DFT results

[MACE-MPA-0 (machine-learned potential)] PaAsSe (P4/nmm): mean atomic volume = 22.3 Å³ per atom
[SevenNet-0 (machine-learned potential)] Ag3V (Pm-3m): mean atomic volume = 17.2 Å³ per atom
[MEAM (force field)] L12 Pt3Co, -0.75% axial strain in the [110] direction: mean atomic volume = 14.3 Å³ per atom [experiment: unstrained Pt3Co (Pm-3m): volume = 14.06 Å³/atom (diffraction)]
[DFT-r2SCAN] Ga3Zn3Ag2 (R32): mean atomic volume = 16.1 Å³ per atom